Computed values

Crystal  Symmetry  Functional  Longitudinal speed of sound in a polycrystal [km/s]  Transverse speed of sound in a polycrystal [km/s]  Elastic Debye temperature [K]  lab value
As₄GeMg₂Sn  I4̄  r2SCAN  4.659  2.519  282.1  -
IrGe  P213  MACE-MPA-0 (machine-learned potential)  4.311  1.798  247.4  IrGe (orthorhombic MnP-type, Pnma): Debye temperature 158 K (ceramic, calorimetric, low-temperature specific heat fit below 6 K)
AlMoNiW  F4̄3m  HSE06  5.443  2.539  352.4  -
Ga₂Mg₆N  Fm3̄m  PET-OMat-S (machine-learned potential)  5.504  3.180  400.9  -
IrPdSi  F4̄3m  PET-OMAD-S (machine-learned potential)  5.144  2.544  347.4  -
CaLaPdAg  F-43m  MACE-MPA-0 (machine-learned potential)  3.303  1.599  182.2  -
Ag₄GaY  F4̄3m  SevenNet-l3i5 (machine-learned potential)  3.648  1.558  191.5  -
Co₆Sc₄TiV  C2/m  PBEsol  5.573  2.613  365.3  -